NaAuF2 (R-3m) | AFQMC | cohesive energy E_c 3.445 eV/atom
CuHfSn intermetallic (P6_3mc), cell parameters taken from CuTiSn | PBEsol | ρλ along the c-axis 10.37 10⁻¹⁶ Ω m²
antifluorite Ca2Ge, +0.75% equibiaxial strain in (001) | LC-ωPBE | theoretical band gap 4.82 eV
Pt2IrZn (Cmmm) | rSCAN | E_form -0.27 eV/atom
Cu2AgVTe4 (copper silver vanadium telluride) (P-42m) | TM | orientationally averaged effective hole mass (harmonic average) 0.414 m₀
RbLuO2 (rubidium lutetium oxide) (P6_3/mmc) | r2SCAN (remark: doubtful) | electron band mass 0.58 m₀
MgCdGe2P3As (P1), +4.5% strain along the [010] axis, no transverse cell relaxation | PET-OMAD-S (machine-learned potential) | strain energy E_s 13.70 meV per atom | tension-positive uniaxial stress 4.187 GPa
CdZn4STe4 (I-4), cell parameters taken from MgZn4STe4 | rMGGAC | theoretical band gap 2.54 eV
ordered Na2S0.5Se0.5 (P4/mmm) | r2SCAN | E_form -1.28 eV/atom
Zn4SeSPo2 (I-4), +3% strain along the [110] axis, no transverse cell relaxation | PBEsol | strain energy E_s 6.154 meV per atom | tension-positive uniaxial stress 2.530 GPa
MnPd2PtO6 (Cmmm), +1.5% biaxial strain in the (001) plane, other dimensions held | HSE06 | magnetization M 0.50 μ_B/atom
In3B2P2Sb3 (R3m) | PET-OMAD-S (machine-learned potential) | arithmetic mean of the Voigt and Reuss shear moduli 14.77 GPa | E_Hill 40.64 GPa | second-order elastic constant C11 58.51 GPa | second-order elastic constant C12 39.18 GPa | second-order elastic constant C13 60.56 GPa | second-order elastic constant C33 127.5 GPa
AgH4WNS4 (I-4) | LDA | E_form -0.51 eV/atom
ordered In0.75Ga0.25Se (Cmcm) | HISS | theoretical minimum vertical band gap 1.081 eV | orientationally averaged effective hole mass (harmonic average) 0.421 m₀
NbRuIrMo intermetallic (Pmmm) | HSEsol | bulk modulus B 316 GPa
BaIrSiO6 (P312) | HSE03 | magnetization M 0.33 μ_B/atom
LaCo4Al intermetallic (Cmmm) | SevenNet-l3i5 (machine-learned potential) | cell volume per atom 14.8 A^3/atom
CaPt3Al2 intermetallic (P6/mmm) | r2SCAN+rVV10 | near-Fermi-level density of states (DOS, window half-width ≈ 0.4 eV) 0.278 states/eV per atom
EuPtSn2Si (europium platinum tin silicide) (I4mm) | HSE06 | near-Fermi-level density of states (DOS, window half-width ≈ 0.2 eV) 0.224 states/eV per atom | spin polarisation of the electronic states near the Fermi level 3.07 % | arithmetic mean of the Voigt and Reuss shear moduli 40.19 GPa | E_Hill 103.5 GPa | second-order elastic constant C11 131.2 GPa | second-order elastic constant C12 46.26 GPa
LiO (P42/mnm) | HSE06 | theoretical band gap 5.41 eV [experiment: LiO (P63/mmc): optical gap 3.0 eV (powder, 295 K, UV/Vis diffuse reflectance)]
VMn2 intermetallic (I4/mmm) | HSE06 | theoretical band gap 0.00 eV
TiRuAl2 intermetallic (F-43m), pressure: 12 GPa | PET-OMat-S (machine-learned potential) | lowest ω_opt(Γ) (< 0 if imaginary) 211.4 cm⁻¹ | directionally averaged lattice thermal conductivity κ_L at room temperature 17.51 W/(m K) | Tr(κ_L)/3 at room temperature with zero isotopic mass variance 18.16 W/(m K)
SiF4 (I-43m), pressure: 4 GPa | HSE06+D3 | cell parameter a 5.024 Å | ρ 2.725 g/cm^3 | nearest-neighbor distance averaged over all atoms 1.560 Å | d_min(Si–first shell) 1.560 Å | maximum distance from Si to its first-shell neighbors 1.560 Å [experiment: SiF4 (I-43m) at ambient pressure: density 2.18 g/cm³; SiF4 (body-centred cubic, I-43m) at ambient pressure: a = 5.41 Å (X-ray powder diffraction)]
KBrCl2 (R-3m), shear strain of +3% between the [1-100] and [0001] directions | PBEsol (remark: without LO-TO splitting) | highest-frequency Γ mode without LO–TO splitting 273 cm⁻¹